{"compound": "scheelite-type PbWO4", "space_group": "I41/a", "experimental value": "volume = 15.28 Å³/atom (diffraction)", "method": "PBEsol", "volume per atom [Å³/atom]": 15}
{"compound": "ordered Sc0.75In0.25N", "space_group": "Cmmm, No. 65", "method": "SCAN", "volume per atom [Å³/atom]": 12}
{"compound": "IrCu", "space_group": "P4/mmm, No. 123", "method": "PBEsol", "volume per atom [Å³/atom]": 13}
{"compound": "Ba2TiSnO6", "space_group": "P4/mmm, No. 123", "method": "SevenNet-0+D3(BJ) (machine-learned potential)", "volume per atom [Å³/atom]": 14}
{"compound": "Cs6TeSF2", "space_group": "Fm-3m, No. 225", "method": "RPBE", "volume per atom [Å³/atom]": 42}
{"compound": "Si3CSn2", "space_group": "Imm2", "method": "PBEsol", "volume per atom [Å³/atom]": 20}
{"compound": "Al2B2Sb3P", "space_group": "Fmm2, No. 42", "method": "PBEsol", "volume per atom [Å³/atom]": 21}
{"compound": "Pb4HfZrSn2O12", "space_group": "Amm2", "method": "MACE-MPA-0 (machine-learned potential)", "volume per atom [Å³/atom]": 15}